| Compound | Space group | System | measured | Theory | Remark | Result |
|---|---|---|---|---|---|---|
| strontium boride (SrB₆) | No. 221 | - | a = 4.19 Å (cubic hexaboride) | r²SCAN-L | - | lattice constant a 4.185 Å |
| Ruddlesden–Popper Sr3Ti2O7 | I4/mmm | - | volume 12.92 Å³/atom (diffraction) | rev-vdW-DF2 | - | volume 12.9 Å³ per atom |
| hexagonal Pd₂Ge | No. 189 | - | - | rVV10 | - | volume 15.9 Å³ per atom |
| B2 TiRu | Pm-3m | - | formation enthalpy -0.7981 eV/atom (calorimetry) | HSE06 | - | formation energy -0.99 eV per atom |
| CuV2S4 | Fd-3m | - | band gap 0 eV (spinel, a metal, no gap) | optB88-vdW | - | calculated band gap 0.00 eV |
| zircon-type ytterbium vanadate | - | - | - | vdW-DF-cx | - | spin moment of Yb 0.82 μB |
| orthorhombic disilver sulfate | No. 70 | - | a = 5.796, b = 10.224, c = 12.667 Å (diffraction, on the paper's own axes) | vdW-DF3-opt2 | - | lattice constant a 5.539 Å; lattice constant b 11.147 Å; lattice constant c 12.459 Å |
| LiBa₄Ga₅Se₁₂ | No. 114 | - | - | B3LYP | - | formation energy -1.43 eV per atom |
| tetragonal sodium tetrathioantimonate | - | - | a = 7.165, c = 7.29 Å (diffraction) | RPBE | - | lattice constant a 7.406 Å; lattice constant c 7.610 Å |
| orthorhombic europium manganite | - | - | - | r²SCAN0 | - | calculated least direct gap 3.10 eV |
| alamosite (lead(II) metasilicate) | - | - | - | BEEF-vdW | - | calculated band gap 3.19 eV |
| cubic potassium metaniobate | - | - | C44 90 GPa (cubic perovskite) | BEEF-vdW | - | elastic constant C33 362 GPa; elastic constant C44 94.1 GPa; elastic constant C66 94.1 GPa |
| Mn3Si | Fm-3m | - | formation enthalpy -114 kJ/mol (298 K) | LDA | - | formation energy -0.30 eV per atom |
| Mo3Sb7 | Im-3m | - | - | BEEF-vdW | - | net magnetic moment 0.00 μB per atom |
| α-iron tetraphosphide | - | - | FeP4 (C2221): volume 14.13 Å³/atom (diffraction) | BEEF-vdW | - | volume 14.6 Å³ per atom |
| B20 rhenium monosilicide | - | - | a = 4.775 Å (FeSi type) | r²SCAN | - | lattice constant a 4.766 Å |
| A15 Mo3Si | Pm-3n | - | C44 130 GPa (single crystal, nanoindentation) | vdW-DF3-opt2 | - | elastic constant C33 483 GPa; elastic constant C44 112 GPa; elastic constant C66 112 GPa |
| Heusler Co₂TiSn | No. 225 | - | a = 6.077 Å | r²SCAN | - | lattice constant a 6.057 Å |
| Mn5Si3-type Y₅Si₃ | - | - | - | r²SCANh | - | formation energy -0.80 eV per atom |
| lanthanum zirconium oxide pyrochlore | - | - | volume 14.35 Å³/atom (diffraction) | r²SCAN, at 300 K with vibrations | - | volume 14.5 Å³ per atom |
| iron(II) pyroborate (Fe₂B₂O₅) | No. 2 | - | a = 3.239, b = 6.168, c = 9.387 Å (single crystal, single-crystal X-ray diffraction, on the paper's own axes) | revPBE+D3 | D3 may have made this false | lattice constant a 3.142 Å; lattice constant b 6.479 Å; lattice constant c 8.910 Å; cell angle α 102.63 degrees; cell angle β 87.67 degrees; cell angle γ 95.08 degrees |
| cubic perovskite CsCaCl3 | Pm-3m | on the r2SCAN+rVV10 structure | - | r²SCAN+rVV10 with independent particles and HSE06's gap, where absorption reaches 1 per μm | by direct transitions alone, 0.23 eV above the indirect gap | calculated optical gap 7.08 eV |
| caesium silver bismuth bromide (Cs₂AgBiBr₆) | No. 225 | - | - | PBEsol | - | volume 35.0 Å³ per atom |
| barium zinc fluoride (BaZnF₄) | No. 36 | - | - | LDA | - | formation energy -3.33 eV per atom |
| tetragonal spinel lithium zinc niobate | No. 95 | - | - | B3LYP | - | calculated least direct gap 4.97 eV |
| claudetite (arsenious oxide) | - | on the r2SCAN+rVV10 structure | band gap 4.0 eV (monoclinic) | PBE0 | - | calculated least direct gap 5.96 eV |
| rutile (titanium(IV) oxide) | - | on the r2SCAN structure | refractive index 2.72 (rutile, average), size of the birefringence 0.29 (rutile, at 589 nm) | r²SCAN with independent particles and r²SCAN's gap, at 589 nm | - | refractive index 2.92; birefringence 0.248 |
| C15 TaV₂ | - | - | - | r²SCAN+rVV10 | - | spin moment of Ta 0.00 μB; spin moment of V 0.00 μB |
| tellurium(IV) chloride (TeCl₄) | No. 15 | on the r2SCAN+rVV10 structure | cohesive energy 2.11 eV per atom (heats of formation) | diffusion Monte Carlo | - | cohesive energy 2.16 eV per atom |
| Ag2MoO4 | Fd-3m | - | - | r²SCAN+D3 | D3 may have made this false; the highest of several | LO phonon at Γ 866 cm⁻¹ |
| wurtzite AlN | P63mc | - | zone-centre LO phonon 890 cm⁻¹ (hexagonal, single crystal, A1, infrared spectroscopy) | r²SCAN, harmonic | - | highest phonon at Γ with LO-TO splitting 924 cm⁻¹ |
| double perovskite tricalcium tungstate | - | - | volume 12.91 Å³/atom (diffraction) | rVV10 | - | volume 13.1 Å³ per atom |